With DFT (LDA), we obtain for CdZnGe2As4 (I-4) (remark: without LO-TO splitting) a top zone-centre optical mode of 270 cm^-1.
Calculations on ZrAuF6 (P-1) with DFT-PBEsol (remark: doubtful: it includes the strain energy of another functional's geometry) yield an enthalpy of formation of -2.53 eV per atom.
With DFT-r2SCAN, we obtain for Ca2PtGaO6 (R-3) (at 4 GPa) a density of electronic states g(E) within roughly 0.2 eV on either side of the Fermi level of 0.508 states/eV per atom.
With DFT-PBEsol, we obtain for LiNaRb<sub>2</sub>Br<sub>4</sub> (P4mm, No. 99) an enthalpy of formation of -1.72 eV per atom.
With PET-OMat-S (machine-learned potential), we obtain for LiNaLa<sub>2</sub>Sr<sub>2</sub>S<sub>2</sub>Se<sub>4</sub> (Amm2, No. 38) a bulk modulus of 39 GPa.
With DFT-r2SCAN, we obtain for NaS (P-1) (on the lattice of NaSe) a theoretical energy gap of 2.04 eV.
Calculations on CaPb4Se5 (I4/m) with PET-OMat-S (machine-learned potential) yield an elastic stiffness coefficient c<sub>44</sub> of 15.22 GPa, a highest Gamma-point phonon wavenumber of the calculated cell of 162.9 cm^-1, a ν (Hill average) of 0.272, an isotropic aggregate V<sub>P</sub> of 3.339 km/s, a speed of sound (shear waves, polycrystal) of 1.870 km/s and a Debye temperature Θ<sub>D</sub> from the average sound velocity of 200.8 K.
Calculations on ordered Mg<sub>0.5</sub>Zn<sub>0.5</sub>O (Pmn2<sub>1</sub>, No. 31) with RS-DDH yield a theoretical minimum direct band gap of 4.600 eV. In experiments on Mg0.5Zn0.5O (alloy, P63mc), the band gap is 4.5 eV (film).
With DFT-PBEsol, we obtain for Ca<sub>3</sub>SSe<sub>2</sub> (Immm, No. 71) a cell volume per atom of 24.3 A^3/atom.
Calculations on Al<sub>2</sub>SrC<sub>2</sub> (P-3m1, No. 164) with DFT (LDA) (remark: without LO-TO splitting) yield a top zone-centre optical mode of 573 cm^-1.
Calculations on MgBaTe<sub>2</sub> (R-3m, No. 166) with DFT-r2SCAN yield an orientationally averaged effective hole mass (harmonic average) of 0.343 m0.
Calculations on CdMgNa<sub>2</sub>As<sub>2</sub> (P-4m2, No. 115) with PET-OMAD-S (machine-learned potential) yield an elastic stiffness coefficient c<sub>44</sub> of 15.85 GPa, a ν (Hill average) of 0.270, an isotropic aggregate V<sub>P</sub> of 3.852 km/s, a speed of sound (shear waves, polycrystal) of 2.164 km/s and a Debye temperature Θ<sub>D</sub> from the average sound velocity of 252.5 K.
With r²SCAN+rVV10, we obtain for MnRb<sub>2</sub>CsO<sub>4</sub> (I-4, No. 82) (lattice parameters set to CsRb<sub>2</sub>ReO<sub>4</sub> values) a theoretical energy gap of 1.91 eV.
Calculations on HfTe (I4<sub>1</sub>md, No. 109) with DFT-PBEsol yield a relative energy E<sub>rel</sub> (reference: P-6m2 structure) of 24.97 meV/atom.
Calculations on CoLi<sub>2</sub>Sr<sub>2</sub>O<sub>2</sub>S<sub>2</sub> (I4/mmm, No. 139) with PBEsol+DMFT yield a largest long-lived d-shell local moment in the paramagnetic state of 2.802 Bohr magnetons and an instantaneous d-shell moment (maximum over sites) of 2.848 Bohr magnetons.
Calculations on In2Al3As3P2 (R3m) with DFT-HSE06 yield a lowest Γ-point phonon frequency excluding acoustic modes (imaginary reported as negative) of 44.00 cm^-1.
With N12-SX, we obtain for HfK<sub>2</sub>F<sub>4</sub>BrCl (Cm, No. 8) (at 6 GPa) a theoretical minimum direct band gap of 6.476 eV.
Calculations on AgBa<sub>4</sub> (Pm-3m, No. 221) with r²SCAN+D3(BJ)-ATM yield an enthalpy of formation of -0.05 eV per atom.
With MACE-MPA-0 (machine-learned potential), we obtain for cubic Cr1 Mo1 V2 (Fm-3m, No. 225) a lowest Γ-point phonon frequency excluding acoustic modes (imaginary reported as negative) of 244.6 cm^-1.
With DFT-HSE06, we obtain for NbTa<sub>2</sub>LiO<sub>8</sub> (C2, No. 5) (remark: doubtful: it includes the strain energy of another functional's geometry) a mixing enthalpy with respect to C2/c LiTa<sub>3</sub>O<sub>8</sub> and C2/c LiNb<sub>3</sub>O<sub>8</sub> of -2.796 meV/atom.
With DFT-r2SCAN, we obtain for Ta<sub>4</sub>W<sub>3</sub>Nb<sub>2</sub> (P-3m1, No. 164) (lattice parameters set to Nb<sub>2</sub>W<sub>3</sub>Mo<sub>4</sub> values) (remark: without LO-TO splitting) a top zone-centre optical mode of 242 cm^-1.
With OFR2, we obtain for Lu3Sb2S (P-3m1) a cell volume per atom of 24.3 A^3/atom.
Calculations on Al<sub>3</sub>PtRu<sub>2</sub> (Cmmm, No. 65) with DFT-r2SCAN yield a distance from aluminum to the furthest atom in its first coordination sphere of 3.064 angstrom.
Calculations on w-AlN (-1.2% biaxial strain parallel to (10-10)) with TPSSh yield a theoretical minimum direct band gap of 5.164 eV. As measured, unstrained AlN (wurtzite, P63mc) has a band gap of 6.2 eV (300 K, direct).